{"compound": "CoInO5Te", "space_group": "P21/c, monoclinic", "method": "r²SCAN+U+rVV10", "crystal density [g/cm3]": 6.45, "ΔE vs. competing phases [meV per atom]": 128}
{"compound": "Ga2Mn3Si4", "space_group": "Cmcm, orthorhombic", "system": "double counting: fixed, bands: pbesol, kelvin: 600", "method": "PBEsol+DMFT at 600 K with a fixed double counting", "DMFT magnetic-ion character of the band-edge states (lesser of the two edge values, 0 if there is no gap or a broad band defines it) [%]": 0.00}
{"compound": "NiO3Pd", "space_group": "R-3, rhombohedral", "method": "r²SCAN+U", "atomic volume [Å³ per atom]": 10.3}
{"compound": "KO8V3", "space_group": "P21/m, monoclinic", "method": "HSE06", "theoretical E_gap [eV]": 3.02, "expt.": "band gap = 1.91 eV (powder, diffuse reflectance)"}
{"compound": "NdScTe3", "space_group": "C2/m, monoclinic", "system": "without spin polarization", "method": "r²SCAN+rVV10", "remark": "4f levels left out", "theoretical E_gap [eV]": 0.06}
{"compound": "Au2SbV", "space_group": "Pmma, orthorhombic", "method": "r²SCAN+rVV10", "remark": "the magnetic order is undecided", "largest atom-resolved magnetic moment [μ_B]": 2.45, "spontaneous magnetization [T]": 0.05, "magnitude of the spin polarisation P at the Fermi energy [%]": 14, "ferromagnetic stabilization energy relative to the lowest competing magnetic order [meV per magnetic atom]": -159}
{"compound": "NbSe2Ti3", "space_group": "P4mm, tetragonal", "method": "r2SCAN", "magnetic moment per atom [μB per atom]": 0.00}
{"compound": "S5SiSr2Zn", "space_group": "P4/nmm, tetragonal", "method": "r2SCAN", "crystal density [g/cm3]": 2.97, "ΔE vs. competing phases [meV per atom]": 224, "cohesive energy per atom [eV per atom]": 4.13}
{"compound": "N2Nb3", "space_group": "C2/c, monoclinic", "method": "r2SCAN", "magnetic moment per atom [μB per atom]": 0.00}
{"compound": "α-SeSn", "space_group": "Pnma, orthorhombic", "method": "r2SCAN", "theoretical E_gap [eV]": 1.02, "expt.": "band gap = 0.92 eV (orthorhombic GeSe-type)"}
{"compound": "Li8Se6Si", "space_group": "I-4, tetragonal", "method": "HSEsol", "theoretical minimum direct band gap [eV]": 3.23, "crystal density [g/cm3]": 3.28}
{"compound": "NbSn3Te5", "space_group": "P1, triclinic", "method": "r²SCAN+rVV10", "formation enthalpy [eV per atom]": -0.35}
{"compound": "CdPo", "space_group": "P63mc", "method": "PBEsol", "formation enthalpy [eV per atom]": -0.18}
{"compound": "GdCo2Ga2", "space_group": "I4/mmm", "method": "r2SCAN", "G-modulus [GPa]": 51, "elastic modulus (E) [GPa]": 130}
{"compound": "B2NTaTi", "space_group": "P3m1, trigonal", "system": "(10-12) facet", "method": "PBEsol", "surface formation energy [J m-2]": 3.06}
{"compound": "AlMn5Ta2W", "space_group": "Imma, orthorhombic", "method": "r2SCAN", "atomic volume [Å³ per atom]": 13.9}
{"compound": "CuFeO2", "space_group": "I213, cubic", "method": "r²SCAN+U", "formation enthalpy [eV per atom]": -1.08, "expt.": "CuFeO2 (R-3m): formation enthalpy = -512.9 kJ/mol, or -1.329 eV/atom (298 K)"}
{"compound": "InNbO3", "space_group": "P21/c", "method": "r2SCAN", "crystal density [g/cm3]": 5.74, "ΔE vs. competing phases [meV per atom]": 32, "cohesive energy per atom [eV per atom]": 5.79}
{"compound": "Al13In6Mn3O36Sc2", "space_group": "Cm, monoclinic", "method": "r2SCAN", "magnetic moment per atom [μB per atom]": 0.07}
{"compound": "MgO2Ti", "space_group": "P63/mmc, hexagonal", "method": "a learned potential, quasi-harmonic to first order, on a structure that the potential relaxed and DFT didn't", "MLIP-predicted c-axis CTE at 300 K [ppm/°C]": 7.9}
{"compound": "Cs3I5Li2", "space_group": "Pnma, orthorhombic", "method": "HSE06", "theoretical minimum direct band gap [eV]": 4.70, "theoretical Eg^SOC [eV]": 4.44}
{"compound": "GeO2", "space_group": "Pnma", "method": "r2SCAN", "G-modulus [GPa]": 41, "elastic modulus (E) [GPa]": 92, "expt.": "GeO2 (amorphous, glass): Young's modulus = 43.3 GPa; GeO2 (amorphous, vitreous): shear modulus = 18.9 GPa (77 K)"}
{"compound": "O5Ta2Zn", "space_group": "Cmcm, orthorhombic", "method": "r2SCAN", "crystal density [g/cm3]": 8.37, "ΔE vs. competing phases [meV per atom]": 290, "cohesive energy per atom [eV per atom]": 6.36}
{"compound": "YPtSb", "space_group": "F-43m", "method": "r²SCAN+rVV10", "crystal density [g/cm3]": 9.55, "cohesive energy per atom [eV per atom]": 5.76}
{"compound": "HfMgPt2Sb2", "space_group": "Pmn21, orthorhombic", "method": "r²SCAN+rVV10", "crystal density [g/cm3]": 11.62, "ΔE vs. competing phases [meV per atom]": 360, "cohesive energy per atom [eV per atom]": 4.97, "DOS at EF [per eV per atom]": 0.08}
{"compound": "CsCuFe2Se4", "space_group": "P2", "method": "r2SCAN", "formation enthalpy [eV per atom]": -0.67}
{"compound": "TaReB4", "space_group": "P-6m2", "system": "(21-30) surface", "method": "r2SCAN", "surface formation energy [J m-2]": 3.23}
{"compound": "FeIrPd2", "space_group": "P4/mmm, tetragonal", "method": "r2SCAN", "theoretical E_gap [eV]": 0.00}
{"compound": "GaSiTi2", "space_group": "P21, monoclinic", "method": "r2SCAN", "crystal density [g/cm3]": 5.19, "ΔE vs. competing phases [meV per atom]": 14, "cohesive energy per atom [eV per atom]": 4.89, "DOS at EF [per eV per atom]": 0.48}
{"compound": "YTa3N6", "space_group": "C2/m", "method": "r2SCAN", "crystal density [g/cm3]": 8.56, "ΔE vs. competing phases [meV per atom]": 112, "cohesive energy per atom [eV per atom]": 7.00}
{"compound": "H4Hf3O4", "space_group": "Pmmn, orthorhombic", "method": "r2SCAN", "magnetic moment per atom [μB per atom]": 0.00}
{"compound": "B2Ba3Se6", "space_group": "R-3c, rhombohedral", "method": "r2SCAN", "theoretical E_gap [eV]": 2.87}